Computed values

Crystal	Symmetry	System	Method	Remark	Result	expt.
WO3	P-421m	-	DFT (PBE)	-	energy relative to the P4/ncc structure -4.57 meV/atom	-
delafossite AgLuO<sub>2</sub>	-	-	DFT (r2SCAN)	-	volume 15.7 Å³/atom	-
2H-InAs	-	+2% uniaxial strain along [1-100], other dimensions held	PET-OMAD-S (machine-learned potential)	without LO-TO splitting	highest zone-center phonon frequency 203 cm-1	InAs (P63mc): highest zone-centre phonon = 217.2 cm⁻¹ (nanostructure, 78 K, Raman scattering)
CuPt-ordered GaInP<sub>2</sub>	-	-1.2% biaxial strain in the (10-10) plane	DFT (PBE)	-	lattice constant c 19.69 Å; density 4.402 g/cm³; mean distance to the nearest neighbour 2.417 Å; shortest distance from Ga to its first shell of neighbours 2.359 Å; longest distance from Ga to its first shell of neighbours 2.456 Å; strain normal to the (10-10) plane 0.800 %	-
Sc4InN5	C2/m	-	DFT (PBE)	doubtful: it includes the strain energy of another functional's geometry	formation energy -1.43 eV/atom	-
Pd<sub>2</sub>Pt<sub>2</sub>GeSi<sub>3</sub>	Pm, No. 6	-1% biaxial strain in the (001) plane	DFT (PBEsol)	-	lattice constant a 5.556 Å; lattice constant b 3.526 Å; lattice constant c 6.091 Å; density 10.58 g/cm³; mean distance to the nearest neighbour 2.433 Å; shortest distance from Pt to its first shell of neighbours 2.419 Å	-
MgBaNa<sub>2</sub>P<sub>2</sub>O<sub>8</sub>	P-3, No. 147	-	PET-MAD-S 1.6 (machine-learned potential)	-	volume 12.1 Å³/atom	volume = 12.17 Å³/atom (diffraction)
MoTiN	I4<sub>1</sub>md, No. 109	-	DFT (PBEsol)	-	lattice constant a 4.190 Å; lattice constant c 8.081 Å; density 7.388 g/cm³; mean distance to the nearest neighbour 2.039 Å; shortest distance from N to its first shell of neighbours 2.030 Å; longest distance from N to its first shell of neighbours 2.095 Å	-
Nb<sub>4</sub>TiZrSi<sub>12</sub>	P2, No. 3	-	LAK	-	density of states within about 0.4 eV of the Fermi level 0.248 states/eV per atom	-
Ni2GaSb	Pmn21	-	DFT (PBE)	-	density of states within about 0.2 eV of the Fermi level 0.316 states/eV per atom	-
In<sub>2</sub>YN<sub>3</sub>	P-3m1, No. 164	-	WC	-	mean electron effective mass 0.12 m_e	-
In3GaSe4	-	sheet	HSE06@PBE	-	theoretical smallest direct gap 2.541 eV	-
MoTiCS	P-6m2, No. 187	-	DFT (PBEsol)	-	density of states within about 0.2 eV of the Fermi level 0.457 states/eV per atom	-
Nb<sub>3</sub>CN<sub>2</sub>	Pmmm, No. 47	-	MACE-MPA-0 (machine-learned potential)	-	highest zone-centre vibration of the computed cell 580.8 cm⁻¹; energy relative to the Pmmn order 14.67 meV/atom	-
Zn<sub>3</sub>HgS<sub>4</sub>	P3m1, No. 156	+0.75% biaxial strain in the (0001) plane	PET-OMat-S (machine-learned potential)	-	energy relative to the unstrained cell 0.872 meV/atom; mean in-plane stress, positive in tension 0.849 GPa	-
Nb<sub>2</sub>BiPS<sub>4</sub>	P-3m1, No. 164	-	DFT (PBE)	-	volume 20.4 Å³/atom	-
Fe3V2O8	Cmce	-	PBE+U	-	largest spin moment on one atom 3.730 μB	-
W<sub>2</sub>SSe<sub>3</sub>	P3m1, No. 156	-	PBE+D3(BJ)	-	formation energy -0.66 eV/atom	-
Ni	Fm-3m, No. 225	-	PW91	-	elastic Debye temperature 478.0 K	Debye temperature = 450 K (fcc)
Ti<sub>2</sub>ZrHfO<sub>8</sub>	Pmm2, No. 25	+2.4% uniaxial strain along [001]	DFT (PBEsol)	-	theoretical band gap 2.16 eV	-
AlB2-type ZrB<sub>2</sub>	-	-3.6% biaxial strain in the (0001) plane	DFT (PBE)	without LO-TO splitting	highest zone-center phonon frequency 899 cm-1	-
Ga<sub>3</sub>In<sub>2</sub>YSc<sub>3</sub>N<sub>9</sub>	P31m, No. 157	-	DFT (PBEsol)	-	hole mass (harmonic mean over directions) 0.847 m_e	-
Cu2WS4	P-42m	-3% biaxial strain in the (001) plane	PBE+D3(BJ)	without LO-TO splitting	highest zone-center phonon frequency 451 cm-1	-
Pb4Sn3Ge	P-43m	-	DFT (PBEsol)	-	volume 36.1 Å³/atom	-